SrBi2Se6 (P-31m) by DFT (r2SCAN) → density of states N(E) averaged over approximately E_F ± 0.2 eV 0.476 states/eV per atom
CrPt2Cu (P4/mmm) by DFT (r2SCAN) → magnetic moment 0.00 μB per atom
C6H12S2 (P-1) by GW (G₀W₀@HSE06) → computed direct band gap 5.419 eV
Hf4ZrN4 (I4/m), -1% equibiaxial strain in (001) by hybrid DFT (HSE06) → elastic strain energy 3.628 meV atom⁻¹, avg. in-plane stress (+ = tension) -4.154 GPa
ScAsS2 (C2/c) by AM05 → density of states N(E) averaged over approximately E_F ± 0.2 eV 0.213 states/eV per atom
MgMnCl4 (P2/m) by DFT (PBEsol) (remark: doubtful: it includes the strain energy of another functional's geometry) → E_f -1.48 eV/atom
dizirconium carbide (Pnma) by DFT (r2SCAN) → density of states N(E) averaged over approximately E_F ± 0.4 eV 0.634 states/eV per atom
RuCoAg2Al6 (P3m1), -1.2% equibiaxial strain in (10-10) by HSEsol+SOC → computed energy band gap 0.00 eV
Bi3GaS3Te3 (Pm), +1.2% equibiaxial strain in (001) by evGW0@r2SCAN → computed direct band gap 1.288 eV, median optical transition energy 3.595 eV
Y4PtAl3 (Pmm2), -4.5% biaxial strain in the (010) plane by DFT (r2SCAN) → volume per atom 22.9 Å3/atom
Sr3MoO6 (C2/m), at 20 GPa by hybrid DFT (HSE06) → cell parameter a 9.596 Å, b-axis lattice constant 5.553 Å, length of lattice vector c 5.822 Å, calculated density 5.840 g cm⁻³, mean nearest-neighbor separation 2.018 Å, shortest O–neighbor distance in the first coordination shell 1.871 Å
Si2H2Cl4 (P2_1/c), pressurized to 6 GPa by DFT-LDA (remark: without LO-TO splitting) → maximum zone-center phonon frequency (no LO-TO splitting) 2249 cm-1
titanium(III) oxyfluoride (P4_12_12) by DFT-LDA → magnetic moment 0.31 μB per atom
BaNaSeF (P4/nmm) by hybrid DFT (HSE06) → computed direct band gap 3.881 eV, reciprocal of the direction-averaged inverse hole effective mass 0.945 m_e
corrosive sublimate (R-3m) by rev-vdW-DF2 → volume per atom 25.9 Å3/atom [measured: HgCl2 (Pnma): volume = 27.37 Å³/atom (diffraction)]
Ca3Ga2O6 (I4/mmm), uniaxial strain ∥ [100]: -1% by SCAN → elastic strain energy 0.236 meV atom⁻¹, uniaxial tensile stress (negative in compression) -0.565 GPa
CoNi3Ag4 (R3m) by DFT (r2SCAN) → density of states N(E) averaged over approximately E_F ± 0.2 eV 0.660 states/eV per atom, spin polarisation in the vicinity of the Fermi level -55.76 %, highest spin magnetic moment among all atomic sites 2.049 μB
C8H6N2O2S4 (P-1) by EV93 (remark: doubtful) → electron band mass 1.11 m_e
Zr6InBi (Pm-3) by PET-MAD-S 1.6 (machine-learned potential) → wavenumber of the lowest-lying optical phonon at the Brillouin zone centre (negative if imaginary) 85.33 cm-1
MgHg2Be2Se5 (I-4m2) by PET-OMAD-S (machine-learned potential) → E_f -0.58 eV/atom
Mn2AgSnTe4 (I-42m) by DFT-LDA → magnetic moment 0.00 μB per atom
Sc2InSe (R3m) by RPA@r2SCAN → E_f -1.02 eV/atom
CdSnO3 (R-3c), +2% biaxial strain in the (0001) plane, other dimensions held by DFT (r2SCAN) → computed energy band gap 1.14 eV [measured: unstrained CdSnO3 (perovskite): band gap = 3.0 eV]
Ba2Sc2Sn2O (I4/mmm) by OFR2 → E_f -1.45 eV/atom
MnPt5Co6 (Cmmm) by DFT (PBEsol) → volume per atom 12.7 Å3/atom
C8H7BrO2 (P-1), +2% equibiaxial strain in (001) by rVV10 → electron band mass 6.29 m_e
In4GaN4Bi (R3m) by SevenNet-0 (machine-learned potential) → C44 13.07 GPa, ν_H 0.361, longitudinal wave speed c_L in a polycrystal 3.655 km s⁻¹, polycrystalline shear wave velocity 1.705 km s⁻¹, Debye temperature derived from elastic moduli 215.5 K
La2TaNbO8 (C2) by hybrid DFT (HSE06) → computed energy band gap 5.42 eV
In2Ga2PSb3 (R-3m) by HSE12s → volume per atom 23.9 Å3/atom
In2Ga5P7 (R3m) by AM05 (remark: doubtful: it includes the strain energy of another functional's geometry) → E_f -0.32 eV/atom
Fe4CoAs4 (I4/m) by PBEsol+DMFT → largest lasting magnetic moment of any d shell in the paramagnetic regime 0.470 μB, maximum instantaneous local moment of a d shell 1.804 μB, effective mass enhancement 1.636
CuZnAs (P6_3mc), -1.5% equibiaxial strain in (11-20) by hybrid DFT (HSE06) (remark: doubtful) → computed direct band gap 0.319 eV